Computed values

CsAuTe, (001) film, thickness ~14 Å, Na replacing the outermost Cs atoms
functional: DFT (r2SCAN)
valence band maximum below the vacuum level: 4.6 eV

Mg3ZnAl3Ge2 in P31m, neutral Al vacancy, 27-atom cell
functional: hybrid DFT (HSE06)
density of electronic states g(E) within roughly 0.4 eV on either side of the Fermi level: 0.229 states/eV per atom

FeNb2O6 (iron(II) niobate) in C2/m, (010) face, slab thickness = 3.7 Å
functional: r2SCAN+rVV10
largest on-site spin moment: 3.435 Bohr magnetons

TiPtCuAl in F-43m, (110) face, slab thickness = 6.5 Å
functional: optB88-vdW
theoretical bandgap energy: 0.0 eV

Au7CuAl2 in I4/mmm, (100) face, slab thickness = 6.2 Å
functional: DFT (PBEsol)
remark: doubtful
density of electronic states g(E) within roughly 0.2 eV on either side of the Fermi level: 0.341 states/eV per atom

CaLaNi4Ge2 in P-6m2
functional: PET-OMat-S (machine-learned potential)
atomic volume: 18 Å³/atom

KIBr2 in R-3m, selenium substitutional on bromine (Se_Br), 1 in every 14 substituted
functional: DD-r2SCANH
theoretical energy of the lowest unoccupied state relative to the highest occupied state: 2.810 eV
net spin magnetisation per cell: 1 Bohr magnetons
largest on-site spin moment: 0.463 Bohr magnetons

Y3Rh9Sn3Si2 in P-62m, neutral Sn-on-Si antisite, 34-atom cell, from the pure elements
functional: hybrid DFT (HSE06)
remark: doubtful: it includes the strain energy of another functional's geometry
E_f: 1.7 eV

Rb2KOCl in Cmcm, (110) surface, 3.9 Å film
functional: DFT (PBEsol)
surface energy: 0.3 J m⁻²

Nb4SnC2S in P-6m2, neutral vacant tin site (Va_Sn), supercell of 32 atoms
functional: hybrid DFT (HSE06)
density of electronic states g(E) within roughly 0.4 eV on either side of the Fermi level: 0.356 states/eV per atom

ordered In0.4Ga0.6P0.8As0.2 in Imm2, (100) face, slab thickness = 8.0 Å
functional: DFT (r2SCAN)
valence band maximum below the vacuum level: 5.3 eV

GaB4As5 in Imm2, (100) face, slab thickness = 3.5 Å
functional: DFT (PBEsol)
valence band maximum below the vacuum level: 5.5 eV

ordered Cd0.25Zn0.75S in Cm, (010) face, slab thickness = 3.9 Å
functional: DFT (r2SCAN)
theoretical minimum vertical band gap: 3.330 eV
lab value: Cd0.25Zn0.75S (alloy, P63mc): band gap 3.2 eV (film, optical absorption)

BaFeO6I in P312, neutral native iodine interstitial (I_i), 27-atom supercell, elemental reference states
functional: DFT (PBEsol)
remark: not the ground state
E_f: 2.2 eV

TiFeCuAl in F-43m
functional: PET-OMat-S (machine-learned potential)
Voigt–Reuss–Hill shear modulus: 55.21 GPa
Hill-averaged Young's modulus: 145.4 GPa
elastic stiffness c11: 169.4 GPa
elastic stiffness c12: 113.7 GPa
elastic stiffness c44: 87.10 GPa
VRH Poisson's ratio: 0.317

Sc3Se2S in Immm, (001) surface, 5.7 Å film
functional: DFT (r2SCAN)
density of electronic states g(E) within roughly 0.2 eV on either side of the Fermi level: 0.518 states/eV per atom